Calculated properties

With r²SCAN+U, we obtain for SrLaCrO4 (I4mm) a largest atomic moment of 2.33 μB, a magnetisation of 0.00 T and a lead of parallel spins over the best other order of -86 meV per magnetic atom. When SrLaCrO4 (tetragonal K2NiF4-type layered perovskite, I4/mmm) is measured, the ordered moment is 2.25 μB (single crystal, for Cr, 4 K, single-crystal neutron diffraction).

Calculations on SrLa2ZnO5 (I4/mcm) with DFT (PBE) yield an energy of formation of -2.8 eV per atom.

Calculations on RbBiS2 (R-3m) with r²SCAN+rVV10 yield a density of 5.25 g/cm³ and a cohesive energy of 3.32 eV/atom.

With DFT (PBE), we obtain for V3SiB5 (Cmcm) a shear modulus of 218 GPa and a Young's modulus of 511 GPa.

Calculations on Pb2Au4SeS3 (C2) with r²SCAN+rVV10 yield an energy of formation of -0.3 eV per atom.

Calculations on LiBa2Mg3 (R-3m) with DFT (r2SCAN) yield an energy of formation of -0.1 eV per atom.

Calculations on sodium iron double molybdate (C2/m) with r²SCAN+U yield an energy of formation of -1.9 eV per atom.

Calculations on TbB2C2 (P4/mbm) with DFT (PBE) (remark: 4f moments left out) yield a net moment of 0.0 μB per atom.

With DFT (r2SCAN), we obtain for NaEuTi2O6 (R3) a largest atomic moment of 5.93 μB, a magnetisation of 0.58 T and a lead of parallel spins over the best other order of 2 meV per magnetic atom.

Calculations on GaCrSe3 (Fddd) with DFT (PBE) yield a volume of 22 Å³ per atom. In experiments on GaCrSe3 (Pnma), the volume is 23.41 Å³/atom (diffraction).

With DFT (r2SCAN), we obtain for Ba2LaRuO6 (R-3) a largest atomic moment of 1.61 μB, a magnetisation of 0.00 T and a lead of parallel spins over the best other order of -33 meV per magnetic atom. In the lab, Ba2LaRuO6 (P-1) shows an ordered moment of 1.96 μB (powder, for Ru, neutron diffraction).

With DFT (r2SCAN), we obtain for Fe2CoB (I-4) an energy of formation of -0.1 eV per atom.